{"compound": "Cs2O4PbZn2", "space_group": "C2/m, No. 12", "method": "MACE-MPA-0+D3(BJ) (machine-learned potential)", "atomic volume [Å^3/atom]": 19.5}
{"compound": "CoGaMg", "space_group": "I4mm, No. 107", "method": "r²SCAN", "polycrystalline longitudinal elastic wave velocity vl [km/s]": 5.285, "transverse wave speed cT in a polycrystalline solid [km/s]": 3.189, "Debye temperature derived from elastic moduli [K]": 432.6}
{"compound": "orthorhombic Sb2Se3", "system": "+1% strain applied along the [001] axis", "method": "r²SCAN+D3(BJ)", "atomic volume [Å^3/atom]": 27.8, "lab value": "unstrained Sb2Se3 (Pnma): volume 27.09 Å³/atom (diffraction)"}
{"compound": "Sn3Se2Te", "space_group": "P21/m", "system": "on the lattice of Pb3Se2Te", "method": "r²SCAN", "theoretical Eg [eV]": 0.40}
{"compound": "CSScY", "space_group": "P6_3mc, No. 186", "method": "PET-MAD-S 1.6 (machine-learned potential)", "lowest zone-center optical phonon frequency (negative if imaginary) [1/cm]": 83.08}
{"compound": "Co8Pd", "space_group": "I4/mmm, No. 139", "system": "+2% equibiaxial strain in (001)", "method": "r²SCAN", "cell parameter a [Å]": 7.739, "lattice constant c [Å]": 3.459, "D_calc [g/cm^3]": 9.265, "mean nearest-neighbour distance [Å]": 2.459, "minimum distance from Pd to its nearest neighbors [Å]": 2.565, "maximum first-shell bond length around palladium [Å]": 2.613}
{"compound": "F6PbPd", "space_group": "R-3, No. 148", "method": "evGW0@r²SCAN", "theoretical Eg [eV]": 5.04}
{"compound": "S3SeTl3V", "space_group": "R3m, No. 160", "method": "GGA-PBEsol", "hole effective mass (harmonic mean over directions) [mₑ]": 0.793, "Hill shear modulus [GPa]": 9.10, "VRH-averaged elastic modulus E [GPa]": 24.63, "largest normal-mode wavenumber at the simulation cell's Brillouin-zone center [1/cm]": 471.4, "ΔH_mix relative to Tl3VS4 (I-43m) and Tl3VSe4 (I-43m) [meV atom⁻¹]": -1.307, "polycrystalline Poisson's ratio ν (Hill average)": 0.353}
{"compound": "Al2Ni3Ti2Zn", "space_group": "P-4m2, No. 115", "method": "GGA-PBEsol", "atomic volume [Å^3/atom]": 12.8}
{"compound": "Ni2ScSi2", "space_group": "I4/mmm, No. 139", "method": "LDA", "remark": "doubtful: it includes the strain energy of another functional's geometry", "heat of formation [eV atom⁻¹]": -0.87}
{"compound": "InGaP2", "space_group": "Cmmm", "system": "at 3 GPa", "method": "PET-OMat-S (machine-learned potential)", "atomic volume [Å^3/atom]": 23.8}
{"compound": "AgAsCuO4", "space_group": "I-4, No. 82", "method": "rev-vdW-DF2", "largest local magnetic moment (spin contribution) [μ_B]": 0.535}
{"compound": "AuTiZr2", "space_group": "P4/mmm, No. 123", "system": "-1.6% equibiaxial strain in (100)", "method": "HSE", "density of states within about 0.2 eV of the Fermi energy [states/eV per atom]": 0.637, "avg. Fermi velocity vF [10⁵ m/s]": 3.119, "ΔE vs. the undeformed cell [meV atom⁻¹]": 6.501, "mean biaxial stress (tension positive) [GPa]": -3.304}
{"compound": "Au4Cr", "space_group": "I4/m, No. 87", "method": "GGA-PBEsol", "remark": "not the ground state", "atomic volume [Å^3/atom]": 16.5}
{"compound": "Cu2ZnGeTe4", "space_group": "I-4", "method": "HSE", "heat of formation [eV atom⁻¹]": -0.31}
{"compound": "Al2As3PSr3", "space_group": "C2, No. 5", "system": "+1.2% strain applied along the [100] axis", "method": "HSE", "lowest zone-center optical phonon frequency (negative if imaginary) [1/cm]": 58.20}
{"compound": "Al5As5Bi2In2", "space_group": "R3m, No. 160", "method": "GGA-PBEsol", "heat of formation [eV atom⁻¹]": -0.18}
{"compound": "Ga2InN3", "space_group": "Imm2, No. 44", "system": "+1% equibiaxial strain in (100)", "method": "HSE", "theoretical direct gap Eg,dir [eV]": 1.752}
{"compound": "AgAu3Li4O4", "space_group": "C2/m, No. 12", "method": "RS-DDH", "theoretical Eg [eV]": 1.64}
{"compound": "Al3Ru2Ta", "space_group": "P4mm, No. 99", "method": "HSE", "theoretical Eg [eV]": 0.00}
{"compound": "AsCu3S4", "space_group": "P-43m, No. 215", "system": "+1% equibiaxial strain in (111)", "method": "mBEEF", "atomic volume [Å^3/atom]": 18.7, "lab value": "unstrained AsCu3S4 (Pmn21): volume 18.37 Å³/atom (diffraction)"}
{"compound": "Al3In3N2Sb4", "space_group": "P3m1, No. 156", "method": "LDA", "density of states within about 0.4 eV of the Fermi energy [states/eV per atom]": 0.246}
{"compound": "ordered Ga0.25Al0.75N", "space_group": "Cm, No. 8", "system": "-1.5% equibiaxial strain in (001)", "method": "GGA-PBEsol", "atomic volume [Å^3/atom]": 10.5}
{"compound": "zinc blende TeZn", "system": "under 6 GPa", "method": "PET-OMat-S (machine-learned potential)", "atomic volume [Å^3/atom]": 26.5, "lab value": "TeZn (F-43m) at ambient pressure: volume 28.08 Å³/atom (diffraction)"}